Calculated properties

Co3ZnN [Pm-3m], spins ferromagnetic by GGA-PBE => volume 10.5 Å³/atom
WMoSe2Te2 [P3m1], -1% biaxial strain in the (0001) plane by optB88-vdW (remark: doubtful: the k-points may have missed a band edge, or a crossing of bands) => mean electron effective mass 0.58 m_e
CuPd3Sn4 [#164] by GGA-PBE => formation energy -0.38 eV/atom
SSeTi, two-dimensional structure by LDA => work function 5.66 eV
Pb8S3Se3Te2 [#6] by revTPSS (remark: doubtful) => hole mass (harmonic mean over directions) 0.258 m_e
Al2As3In [#156], -3% biaxial strain in the (0001) plane, other dimensions held by GFN1-xTB (tight binding) => energy relative to the unstrained cell 19.58 meV/atom, mean in-plane stress, positive in tension -4.924 GPa
zinc tin nitride (ZnSnN2) [#160], at 3 GPa by SevenNet-0 (machine-learned potential) => volume 13.8 Å³/atom
GeSi5 [#44] by GGA-PBE => formation energy 0.01 eV/atom
CFKO3Sr [#187] by B3LYP => computed smallest direct gap 6.062 eV; vs experiment: optical gap 6.36 eV (single crystal, UV transmission cut-off wavelength)
Ca6O4SSe [#164] by SevenNet-0 (machine-learned potential) (remark: without LO-TO splitting) => highest zone-center phonon frequency 392 cm-1
Fe11LuTi [#44] by GGA-PBE => volume 12.8 Å³/atom
Cu3InO2 [#51] by r²SCAN => volume 15.5 Å³/atom
Cu2Pt [#164], +1.5% biaxial strain in the (0001) plane, other dimensions held by PET-MAD-S 1.6 (machine-learned potential) => energy relative to the unstrained cell 7.550 meV/atom, mean in-plane stress, positive in tension 5.910 GPa
GeO4Si [#14], +2.25% biaxial strain in the (001) plane by GGA-PBEsol => hole mass (harmonic mean over directions) 1.322 m_e
HfO4Zr [#115] by GGA-PBEsol => formation energy -3.51 eV/atom
Hf3Co3GeSi2 [P-6], +6.75% shear strain between [11-20] and [0001] by GGA-PBEsol => net magnetic moment 0.00 μB/atom
As3Ga5P2 [#44], -2% uniaxial strain along [010] by GGA-PBEsol => longest distance from Ga to its first shell of neighbours 2.436 Å, mean transverse strain 0.452 %
CaCdO2 [P4/mmm], on the lattice of CaCuO2 by MACE-MPA-0 (machine-learned potential) => lowest optical phonon at the zone centre (negative if imaginary) -271.1 cm⁻¹
Al6GaN7 [#160] by PBE+D3 => volume 10.7 Å³/atom
GaIn3Te4 [#97], +3% biaxial strain in the (001) plane, other dimensions held by LDA => energy relative to the unstrained cell 9.831 meV/atom, mean in-plane stress, positive in tension 1.736 GPa
cubic BaSnO3 [Pm-3m], +1% uniaxial strain along [001] by GGA-PBEsol => mean electron effective mass 0.15 m_e; vs experiment: BaSnO3 (Pm-3m): electron mass 0.35 m_e (film, 9e+19 carriers per cm³, La-doped, heteroepitaxial on SrTiO3, IR spectroscopy)
HfS5Se5Sn3Zr [#156] by PBE+D3(BJ) => computed smallest direct gap 0.814 eV
Al3N4Y [#215], at 4 GPa by GGA-PBEsol => volume 11.9 Å³/atom
Al9NbTa2 [#69] by GGA-PBEsol => formation energy -0.35 eV/atom
Li2CoCuO4 [I-4m2] by GGA-PBEsol => net magnetic moment 0.15 μB/atom
YScO3 [P63/mmc], +1.6% uniaxial strain along [1-100] by GGA-PBEsol => volume 13.4 Å³/atom
cubic AlLaO3 [Pm-3m], +2% uniaxial strain along [110] by MACE-MPA-0+D3(BJ) (machine-learned potential) => volume 11.0 Å³/atom; vs experiment: unstrained AlLaO3 (Pm-3m): volume 11.11 Å³/atom (diffraction)
Ag7In3 [P3m1] by PBE+D3(BJ) => volume 19.1 Å³/atom
CoGePd [#129], on the lattice of TiPdGe by GGA-PBEsol => mean distance to the nearest neighbour 2.511 Å, mean distance from the Co site to its 12 nearest neighbours 2.726 Å
W2Mo2Se3Te5 [Pm] by r2SCAN+D3(BJ) => lattice constant a 6.140 Å, lattice constant b 3.420 Å, lattice constant c 13.72 Å, density 8.270 g/cm³, mean distance to the nearest neighbour 2.646 Å, β of the conventional cell 91.33 °
GeSi3 [#63] by r²SCAN => transverse speed of sound in a polycrystal 4.591 km/s, elastic Debye temperature 550.0 K
Ca3GeS [#62] by GGA-PBEsol => mean electron effective mass 1.04 m_e